Calculated properties

Crystal & Space group & Case & observed & Theory & Remark & Result \\
\hline
monoclinic C$_{7}$H$_{3}$F$_{2}$N & #11 & P = 3 GPa & - & GW (G0W0@PBEsol) & - & calculated E$_{gap}$ 5.47 eV \\
triclinic In$_{2}$Ta$_{2}$O$_{2}$BrCl$_{7}$ & #1 & - & - & rev-vdW-DF2 & - & E$_{form}$ -1.67 eV/atom \\
Sr2HgGe & Fm-3m & - & - & hybrid DFT (HSE06) & - & median ħω of optical transitions 0.719 eV \\
In5Ga3S8 & Pm & - & - & r²SCANh & - & calculated lowest direct bandgap 2.391 eV \\
cubic LaC$_{2}$ & #225 & keeping the LaN$_{2}$ lattice & - & AM05 & - & electronic DOS in a window of about ±0.2 eV centered on the Fermi energy 0.865 states/eV per atom; avg. Fermi velocity v$_{F}$ 5.146 10⁵ m/s \\
AgNi2InSb & P3m1 & - & - & PET-OMat-S (machine-learned potential) & - & E$_{form}$ -0.10 eV/atom \\
rhombohedral In$_{2}$Cd$_{2}$O$_{5}$ & #160 & - & - & MACE-MPA-0 (machine-learned potential) & without LO-TO splitting & top zone-centre optical mode 545 cm-1 \\
tetragonal Al$_{3}$Rh$_{2}$Ru & #123 & keeping the RuRh$_{2}$Ga$_{3}$ lattice & - & AM05 & - & electronic DOS in a window of about ±0.2 eV centered on the Fermi energy 0.299 states/eV per atom \\
Tl3Ga5C6 & Pm & - & - & HSEsol & - & calculated E$_{gap}$ 0.00 eV \\
A15 Ti3Ir & Pm-3n & - & volume 15.64 Å³/atom (diffraction) & DFT (PBEsol) & - & volume per atom 15.2 Å3/atom \\
orthorhombic SnBaO$_{2}$ & #59 & - & - & LDA (VWN) & - & calculated E$_{gap}$ 1.37 eV \\
NaNbO3 & P4mm & +1.8% shear strain between [001] and [110] & - & GLLB-SC & doubtful & directionally averaged hole effective mass (harmonic mean) 1.889 m0 \\
triclinic C12H12Cl4AuN2 & P-1 & pressure: 1 GPa & - & r²SCAN+D3(BJ) & - & calculated E$_{gap}$ 0.00 eV \\
tetragonal SiS$_{2}$ & #140 & keeping the SiSe$_{2}$ lattice & - & PBEsol+D3(BJ) & doubtful: it relaxed to a cell whose proportions differ from the given one's by over 8% & calculated E$_{gap}$ 2.25 eV \\
rhombohedral In$_{3}$S$_{4}$ & #166 & - & - & rev-vdW-DF2 & - & electronic DOS in a window of about ±0.2 eV centered on the Fermi energy 0.159 states/eV per atom \\
tetragonal MoZr$_{4}$N$_{4}$ & #87 & - & - & revTPSS & - & electronic DOS in a window of about ±0.2 eV centered on the Fermi energy 0.233 states/eV per atom \\